{"compound": "CaH2GeO4", "space_group": "I-42d, No. 122", "system": "at a pressure of 3 GPa", "method": "CHGNet 0.3.0 (machine-learned potential)", "average volume per atom [Å³/atom]": 10.2}
{"compound": "ordered W0.5Mo0.5", "space_group": "R-3m, No. 166", "method": "PET-OMat-S (machine-learned potential)", "average volume per atom [Å³/atom]": 16.4}
{"compound": "Cd5ZnS3Se3", "space_group": "P3m1, No. 156", "method": "MACE-MPA-0 (machine-learned potential)", "average volume per atom [Å³/atom]": 27.1}
{"compound": "GaSb3Se2Te4", "space_group": "Pm, No. 6", "method": "PBE+D3(BJ)", "average volume per atom [Å³/atom]": 28.3}
{"compound": "alpha-LiH2N", "space_group": "I-4", "method": "PET-OMAD-S (machine-learned potential)", "average volume per atom [Å³/atom]": 7.7, "measured": "volume = 8.15 Å³/atom (diffraction)"}
{"compound": "ordered SnSe0.5Te0.5", "space_group": "R-3m, No. 166", "method": "GGA-PBEsol", "average volume per atom [Å³/atom]": 28.5}
{"compound": "PdPt2Co3O6", "space_group": "C2/m, No. 12", "system": "ε_biax = +1.2% in the (001) plane", "method": "GGA-PBEsol", "average volume per atom [Å³/atom]": 10.3}
{"compound": "Na4Br3Cl", "space_group": "Pm-3m", "system": "+2% biaxial strain in the (001) plane", "method": "SCAN", "average volume per atom [Å³/atom]": 25.4}
{"compound": "spinel CdAl2O4", "space_group": "Fd-3m", "method": "r²SCAN", "average volume per atom [Å³/atom]": 10.5}
{"compound": "ordered In0.75Ga0.25Se0.5S0.5", "space_group": "P3m1, No. 156", "system": "ε_biax = -1.5% in the (0001) plane", "method": "PET-OMAD-S+D3(BJ) (machine-learned potential)", "average volume per atom [Å³/atom]": 24.4}
{"compound": "MgZnSiO4", "space_group": "I212121, No. 24", "system": "uniaxial strain ∥ [010]: +1.5%", "method": "GGA-PBEsol", "average volume per atom [Å³/atom]": 11.4}
{"compound": "PtNi3Ge2Si2", "space_group": "Pm, No. 6", "system": "ε_biax = +2.4% in the (100) plane", "method": "PET-OMat-S (machine-learned potential)", "average volume per atom [Å³/atom]": 14.0}
{"compound": "Ge2ZrNbO6", "space_group": "Pmm2, No. 25", "method": "GGA-PBEsol", "average volume per atom [Å³/atom]": 13.4}
{"compound": "ordered Ga0.75Al0.25N", "space_group": "R-3m, No. 166", "method": "GGA-PBE", "average volume per atom [Å³/atom]": 9.4}
{"compound": "4H-SiC", "method": "PET-OMAD-S (machine-learned potential)", "average volume per atom [Å³/atom]": 10.4, "measured": "SiC (R3m): volume = 10.36 Å³/atom (diffraction)"}
{"compound": "bcc Sb", "method": "GGA-PBEsol", "average volume per atom [Å³/atom]": 25.9, "measured": "Sb (R-3m): volume = 30.20 Å³/atom (diffraction)"}